Computed values

Formula  Symmetry  experiment  Method  Volume per atom [A^3/atom]
NiHfO3  R-3  -  CHGNet 0.3.0 (machine-learned potential)  11.5
Hf6NbVN8  P2/m  -  PBEsol  10.9
HfN (hafnium(III) nitride)  P6$_3$mc  HfN (Fm-3m): volume = 11.53 Å³/atom (diffraction)  PBEsol  14.4
W$_2$Mo$_2$S$_5$Se$_3$  Pm  -  PBE+D3(BJ)  18.3
Al$_5$P$_2$As$_3$  I$\bar{4}$m2  -  PBEsol  21.9
Ni$_3$In$_2$Bi$_2$  C2/m  -  LDA  18.3
Cu$_3$AgBr$_4$  P$\bar{4}$3m  -  GFN1-xTB (tight binding)  26.1
ScInN$_2$  P4/mmm  -  r²SCAN  12.1
Cd5Se4S  F222  -  Stillinger-Weber (force field)  27.1
HfZr$_2$TiO$_8$  C222  -  PBEsol  13.4
Al3GaTe4  I-42m  -  PBE  28.6
Be2Zn4S3Se3  Cm  -  PBEsol  18.9